First-principles data

MnAu3Ga (space group P21/m); HSE06; formation energy: -0.27 eV per atom
CrAs2 (space group Pnnm), spins up-up-down-down; LDA; density of states within about 0.4 eV of the Fermi level: 0.709 states/eV per atom; largest spin moment on one atom: 1.631 μB; energy relative to the parallel start: 30.32 meV per Cr atom
ZrTi5AlP2 (space group Amm2); HSE06; density of states within about 0.2 eV of the Fermi level: 0.292 states/eV per atom
SrAg2Si2 (space group I4/mmm); PET-OMAD-S (machine-learned potential); volume: 19.5 Å³ per atom [experiment: volume 20.11 Å³/atom (diffraction)]
Re6CoNi (space group P-6m2); MACE-MPA-0 (machine-learned potential) (remark: without LO-TO splitting); highest zone-center phonon frequency: 229 cm⁻¹
Ti6Si2BC (space group C2/m), (001) in-plane biaxial strain of +1%; TM; density of states within about 0.2 eV of the Fermi level: 0.665 states/eV per atom
Pt5Cu7 (space group Cmmm); PBEsol; volume: 13.1 Å³ per atom
K2Mg2SbBi (space group P4mm); rSCAN (remark: doubtful: it includes the strain energy of another functional's geometry); formation energy: -0.67 eV per atom
InAl5PSb5 (space group P3m1), keeping the InGa5PSb5 lattice; PET-OMat-S (machine-learned potential); shear modulus (Hill average): 26.24 GPa; Young's modulus (Hill average): 66.76 GPa; elastic constant C11: 86.27 GPa; elastic constant C12: 30.85 GPa; elastic constant C13: 26.47 GPa; elastic constant C33: 99.85 GPa
UCuSb (space group P63/mmc); PBEsol; net magnetic moment: 0.82 μB per atom
Pt5Cu3 (space group P4/mmm); MACE-MPA-0 (machine-learned potential); lowest optical phonon at the zone centre (negative if imaginary): 45.34 cm⁻¹
PdPt3Si4 (space group P-1), -4.5% strain applied along the [100] axis; HSE06; density of states within about 0.4 eV of the Fermi level: 0.198 states/eV per atom; energy relative to the unstrained cell: 22.04 meV/atom; uniaxial stress, positive in tension: -10.71 GPa
MoAl3 (space group P63/mmc); EAM (force field) (remark: without LO-TO splitting); highest zone-center phonon frequency: 290 cm⁻¹
HfTiVTa2C5 (space group Pm); HSE06; density of states within about 0.4 eV of the Fermi level: 0.242 states/eV per atom
KCdCrBr6 (space group P312), (0001)-plane biaxial strain: +1%, cell clamped out of plane; DD-PBE0; largest spin moment on one atom: 3.055 μB
CuCNSe (space group P63mc); PBEsol; volume: 19.2 Å³ per atom
Nb2Ni (space group Cmmm), ordered variant in Amm2; LDA (remark: doubtful: it includes the strain energy of another functional's geometry); energy relative to the Fmmm order: 93.23 meV/atom
Pt4Mn3Fe (space group I4/mmm), on the lattice of Ni4Mn3Fe; r²SCAN (remark: doubtful: it relaxed to a cell whose proportions differ from the given one's by over 8%); net magnetic moment: 2.08 μB per atom
IrPdSi (space group P4/nmm); r²SCAN-L; formation energy: -0.28 eV per atom
orthorhombic mercuric oxide, -1.5% strain applied along the [100] axis; rev-vdW-DF2 (remark: doubtful); hole mass (harmonic mean over directions): 1.281 m_e
Ba2TiSnO6 (space group Fm-3m); r²SCAN+rVV10 (remark: doubtful); mean electron effective mass: 3.02 electron masses
Lu4CuIn3 (space group P4/mmm); SG4; density of states within about 0.2 eV of the Fermi level: 0.681 states/eV per atom
WPt5 (space group P4/mmm), at 10 GPa; PBEsol; density of states within about 0.2 eV of the Fermi level: 1.141 states/eV per atom
aluminum arsenide, (001) in-plane biaxial strain of -2%; AM05; energy relative to the unstrained cell: 6.565 meV/atom; mean in-plane stress, positive in tension: -2.312 GPa
Ti2Ru4Ni2B (space group I4/mmm); r²SCAN; calculated band gap: 0.00 eV
Nb2SeS (space group Cm), -2% biaxial strain in the (001) plane; r²SCAN; longest distance from Se to its first shell of neighbours: 2.687 Å; strain normal to the (001) plane: 1.717 %
NbCdI4 (space group C2/m); r²SCAN+D3(BJ) (remark: doubtful: the cells may be in different spin or electronic states, so their differences needn't come from the stated change); mean distance from the Nb site to its 6 nearest neighbours: 2.844 Å
L12 MnPt3, two-up, two-down spin sequence; r²SCAN (remark: doubtful); energy relative to the parallel start: 39.33 meV per Mn atom
VSnSe2Te2 (space group P2/m); r²SCAN+D3(BJ) (remark: not the ground state; doubtful: it relaxed to a cell whose proportions differ from the given one's by over 8%); calculated band gap: 0.00 eV
Ca2MgNi4Al3 (space group P-4m2), +0.8% strain applied along the [001] axis; PBEsol; calculated band gap: 0.00 eV
SrAlB2O6 (space group R-3), at 2 GPa; r²SCAN; change in volume: -1.985 %
ZnGa5 (space group Cmmm); PBEsol+D3(BJ); calculated band gap: 0.00 eV